Simulation summary

crystal	symmetry	case	functional	remark	result	experimental value
CrNiF6	R-3	(0001) biaxial strain, ε_∥ = -3%, ε_⊥ = 0	r2SCAN meta-GGA	-	largest spin moment on one atom 1.821 μB; energy relative to the unstrained cell 5.749 meV/atom; mean in-plane stress, positive in tension -3.021 GPa	-
RbCrTeO6	P312	at 5 GPa	mTASK	-	largest spin moment on one atom 1.444 μB	-
Ca2NiN2	I4/mmm	-	AM05	-	largest spin moment on one atom 0.935 μB	-
SnB2VO6	R-3	-	r2SCAN meta-GGA	-	largest spin moment on one atom 1.063 μB	-
C4H16Cl4FeN2	P21/c	at 1.5 GPa	HISS	-	largest spin moment on one atom 3.586 μB	-
Cr2SSe2	R-3m	-	rev-vdW-DF2	-	largest spin moment on one atom 2.942 μB	-
C14H26NiO6	P-1	-	vdW-DF2	-	largest spin moment on one atom 1.579 μB	-
Ca2VO4	Pbam	↑↓↑↓ spin stacking of (010) planes	DFT (PBEsol)	-	largest spin moment on one atom 0.961 μB; energy relative to the ferromagnetic start 0.46 meV per V atom	-
Na3CrH6	C2/m	biaxial ε_∥ = -1.5%, (001) plane	B3LYP	-	largest spin moment on one atom 2.043 μB; median energy of the optical transitions 8.770 eV	-
Ti2V2SSe7	P3m1	-	HSE06+D3(BJ)	-	largest spin moment on one atom 1.305 μB	-
Ca2CeAgS4	P2/m	-	HSE06 hybrid DFT	-	largest spin moment on one atom 0.974 μB	-
Sr2CrTaO6	P4/mcc	-	PBEsol+SOC	not the ground state	largest spin moment on one atom 2.661 μB; largest orbital moment on one atom, in size 0.051 μB	-
Ba2MnB2O6	C2/m	↑↓↑↓ spin stacking of (010) planes	DFT (PBEsol)	-	largest spin moment on one atom 4.108 μB; energy relative to the ferromagnetic start -8.72 meV per Mn atom	-
Cs2KMoBr6	Fm-3m	-	r2SCAN meta-GGA	doubtful: two programs disagree under PBEsol	largest spin moment on one atom 2.516 μB	-
rhombohedral BiFeO3	-	(11-20) biaxial strain, ε_∥ = +2%, ε_⊥ = 0	r2SCAN meta-GGA	-	largest spin moment on one atom 3.892 μB; energy relative to the unstrained cell 6.581 meV/atom; mean in-plane stress, positive in tension 3.941 GPa	unstrained BiFeO3 (R3c): ordered moment = 3.8 μB (for Fe, approximate)
RbFeCl3	Pm-3m	-	PBEsol+SOC	-	largest spin moment on one atom 3.298 μB; largest orbital moment on one atom, in size 0.248 μB	RbFeCl3 (P63/mmc): ordered moment = 2 μB (for Fe, 1.6 K, neutron powder diffraction)
Na3Mn2BiO6	C2	-	DFT (PBEsol)	-	largest spin moment on one atom 3.467 μB	-
CdFeC2O6	R-3	FM ordering	r2SCAN meta-GGA	-	largest spin moment on one atom 3.592 μB	-
Rb4NiCo2O6	P-1	-	PBE+U	-	largest spin moment on one atom 1.830 μB	-
Cr2Se2ClI	Pmm2	-	r2SCAN+SOC	-	largest spin moment on one atom 3.153 μB; largest orbital moment on one atom, in size 0.020 μB	-
MgV2O4	I41/amd	-	r2SCAN meta-GGA	-	largest spin moment on one atom 1.755 μB	ordered moment = 0.7 μB (for V, neutron diffraction)
MnBeSe2	P-4m2	parallel (FM) spin order	EV93	-	largest spin moment on one atom 4.298 μB	-
RhCuF6	Cm	-	r2SCAN+rVV10	-	largest spin moment on one atom 1.106 μB; density of states within about 0.4 eV of the Fermi level 0.365 states/eV per atom; spin polarisation near the Fermi level -63.41 %	-
TiWAl10	P312	+1.5% biaxial strain in the (0001) plane, other dimensions held	DFT (PBEsol)	doubtful	largest spin moment on one atom 0.303 μB	-